DFT results

## orthorhombic Sn2ZnNa2S6 [#43]
hybrid DFT (HSE06) results
calculated largest E_g near the Fermi energy: 2.865 eV
calculated highest occupied to lowest unoccupied eigenvalue gap: 2.865 eV
experiment: band gap 2.71 eV (orthorhombic)

## monoclinic Ge7S3Se2Te2 [#8]
revM06 results
remark: doubtful
calculated largest E_g near the Fermi energy: 1.890 eV
calculated highest occupied to lowest unoccupied eigenvalue gap: 1.890 eV

## monoclinic ordered W0.25Mo0.75S1.5Te0.5 [#6]
rVV10 results
calculated largest E_g near the Fermi energy: 0.724 eV
calculated highest occupied to lowest unoccupied eigenvalue gap: 0.724 eV

## monoclinic NiTeO4 [#14]
DFT (r2SCAN) results
calculated largest E_g near the Fermi energy: 0.915 eV
calculated highest occupied to lowest unoccupied eigenvalue gap: 0.915 eV

## 1T-TiS2 [P-3m1]
HSE06+D3(BJ) results
calculated largest E_g near the Fermi energy: 0.423 eV
calculated highest occupied to lowest unoccupied eigenvalue gap: 0.423 eV
experiment: optical gap 0.7 eV (C6 (CdI2 type), 298 K, near-stoichiometric, slightly Ti-rich)

## kesterite Cu2ZnGeS4 [I-4], Cd substituting for Ge, 1 in 4
r2SCAN+D3(BJ) results
remark: doubtful: the moment doesn't fit the electron count, so bands are partly filled on this k-mesh
calculated largest E_g near the Fermi energy: 0.901 eV
calculated highest occupied to lowest unoccupied eigenvalue gap: 0.000 eV
experiment: undoped Cu2ZnGeS4 (I-4): band gap 2.11 eV (10 K, optical transmission)

## monoclinic Bi2Se3O10 [#15], Te substitutional on Bi, 1 in 4
B3PW91 results
calculated largest E_g near the Fermi energy: 2.553 eV
calculated highest occupied to lowest unoccupied eigenvalue gap: 2.553 eV
total spin magnetic moment of the cell: 1 Bohr magnetons
maximum atom-resolved spin moment: 0.443 Bohr magnetons

## monoclinic Sb2AsS2 [#12]
HSE06+D3(BJ) results
calculated largest E_g near the Fermi energy: 0.632 eV
calculated highest occupied to lowest unoccupied eigenvalue gap: 0.632 eV

## orthorhombic aluminium orthovanadate (AlVO4) [#30], S substitutional on O (next to 2 Al and 1 V), 1 in 16
DFT-PBEsol results
calculated largest E_g near the Fermi energy: 1.271 eV
calculated highest occupied to lowest unoccupied eigenvalue gap: 1.271 eV

## tetragonal ordered ZnS0.4Se0.2Te0.4 [#119], neutral Se self-interstitial, 30-atom cell
r2SCAN+D4 results
calculated largest E_g near the Fermi energy: 1.810 eV
calculated highest occupied to lowest unoccupied eigenvalue gap: 1.810 eV

## KNaTiF6 [P312], neutral Xe interstitial, 27-atom cell
DFT-PBEsol results
calculated largest E_g near the Fermi energy: 4.098 eV
calculated highest occupied to lowest unoccupied eigenvalue gap: 4.098 eV

## ErBi2O4I [P4/mmm]
hybrid DFT (HSE06) results
calculated largest E_g near the Fermi energy: 2.422 eV
calculated highest occupied to lowest unoccupied eigenvalue gap: 2.422 eV
maximum atom-resolved spin moment: 2.971 Bohr magnetons